Simulation summary

| Compound | Symmetry | System | Method | Remark | Result | experiment |
|---|---|---|---|---|---|---|
| orthorhombic Zr₂CaSrO₆ | Imm2 | - | LAK | doubtful | reciprocal of the direction-averaged inverse hole effective mass 0.909 m0 | - |
| trigonal Zr₂W₂Se₇Te | P3m1 | - | rev-vdW-DF2 | - | density of electronic states g(E) within roughly 0.4 eV on either side of the Fermi level 0.316 states/eV per atom | - |
| Si4GeC2Sn | Pm | Pm order with 57% unlike pairs | DFT-PBE | - | density of electronic states g(E) within roughly 0.4 eV on either side of the Fermi level 0.128 states/eV per atom; energy relative to the Pm ordering with 71% unlike pairs 49.04 meV per atom | - |
| orthorhombic Ti₃ScO₄ | Cmmm | - | MACE-MPA-0 (machine-learned potential) | - | volume per atom 10.3 Å^3/atom | - |
| Mn2CuAuIn8 | P422 | - | DFT-PBEsol | - | magnetic moment per atom 0.02 μ_B/atom | - |
| tetragonal La4310 | I4/mmm | - | DFT-PBEsol | - | volume per atom 11.6 Å^3/atom | La4Ni3O10 (Cmce): volume 12.16 Å³/atom (diffraction) |
| Ge3SSe2 | P-3m1 | - | DFT-PBEsol | - | heat of formation -0.25 eV/atom | - |
| hexagonal MgCdS₂ | P6̄m2 | - | DFT (LDA) | doubtful: it includes the strain energy of another functional's geometry | heat of formation -0.82 eV/atom | - |